optB88-vdW predicts that ordered BBr0.5I2.5 in Pm, no. 6 (under an applied pressure of 2 GPa) has a volume of 30.9 Å³ per atom.
HSE predicts that HfZrMoPt in P4mm, no. 99 has a volume of 18.2 Å³ per atom.
r2SCAN+D4 predicts that monoclinic Ba2BiSbO6 has a volume of 15.6 Å³ per atom. When Ba2BiSbO6 (C2/m) is measured, the volume is 15.54 Å³/atom (diffraction).
Stillinger-Weber (force field) gives ordered ZnS0.25Se0.25Te0.5 in R3m, no. 160 a volume of 24.9 Å³ per atom.
GGA-PBEsol gives La2Sb in P4/nmm, no. 129 a volume of 31.7 Å³ per atom. In the lab, La2Sb (I4/mmm) shows a volume of 32.32 Å³/atom (diffraction).
r²SCAN predicts that CaAl2Te4 in P4/nbm, no. 125 ((001) biaxial strain, ε = -0.5%) has a volume of 31.8 Å³ per atom.
Stillinger-Weber (force field) predicts that ordered CdS0.8Se0.2 in Cm, no. 8 (+3% strain applied along the [010] axis) has a volume of 25.8 Å³ per atom.
r²SCAN predicts that NiPtF6 in R-3 has a volume of 11.9 Å³ per atom. As measured, it has a volume of 12.00 Å³/atom (diffraction).
AM05 gives Na2BrCl in P4/nmm (4 + 4 superlattice) a volume of 25.3 Å³ per atom.
HSE gives MnCo4Tl2In in Pmmm, no. 47 (remark: doubtful: the cell isn't fully relaxed) a volume of 17.3 Å³ per atom.
LDA predicts that V2In in I4/mmm has a volume of 15.2 Å³ per atom.
r²SCAN gives Mg3HgS4 in P-43m a volume of 23.4 Å³ per atom.
r²SCAN gives BaSr2HfSn2O9 in P3m1, no. 156 a volume of 13.8 Å³ per atom.
r²SCAN gives barium oxide in P63/mmc, no. 194 a volume of 24.8 Å³ per atom.
GGA-PBEsol gives TiMoC in Pmn21 a volume of 12.2 Å³ per atom.
r²SCAN predicts that Sr2Se3 in I41md (at 1 GPa) has a volume of 27.7 Å³ per atom.